With r²SCAN, we obtain for Mo3BeC4 (R-3m) a net magnetic moment of 0.0 μB per atom. Calculations on beta-GaSe (P63/mmc) with vdW-DF-cx yield a calculated band gap of 0.7 eV. Experiment gives GaSe (P63/mmc) a band gap of 2.01 eV (295 K, photoluminescence peak). With vdW-DF3-opt2, we obtain for TaSeS2 (P21/m) a net magnetic moment of 0.0 μB per atom. Calculations on NaLiTe (F-43m, no. 216) with r2SCAN+rVV10 yield a net magnetic moment of 0.0 μB per atom.